First-principles data

AgF$_5$Mn (P$\bar{1}$)
functional: r2SCAN+U
volume: 13.8 Å³/atom

F$_6$MnNiZn (P$\bar{3}$1c)
functional: r2SCAN+U
volume: 11.8 Å³/atom

MoNi$_2$Pd$_6$ (C2/m)
functional: r2SCAN
volume: 14.0 Å³/atom

cryolite-type F$_6$Na$_3$Ti
functional: r2SCAN+U
volume: 12.6 Å³/atom

C$_6$H$_6$ONBr (P2$_1$)
functional: r2SCAN+rVV10
volume: 10.3 Å³/atom
observed: volume 11.13 Å³/atom (293 K, diffraction)

CuLa$_3$Pd$_8$ (R3m)
functional: r2SCAN
volume: 19.2 Å³/atom

Ce$_2$Cl$_4$S (C2/c)
functional: r2SCAN+U
volume: 25.9 Å³/atom

Cu6IrO8Br (Fm-3m)
functional: r2SCAN
volume: 11.6 Å³/atom

Rh$_5$Ti$_4$Y (P4/mmm)
functional: r2SCAN
volume: 15.8 Å³/atom

IKMgNiO$_6$ (P312)
functional: r2SCAN
volume: 15.1 Å³/atom

CsRb3K2Sb2 (P3m1)
functional: r2SCAN+rVV10
volume: 46.6 Å³/atom

Tl2AcNp3O12 (R-3m)
functional: r2SCAN
volume: 17.4 Å³/atom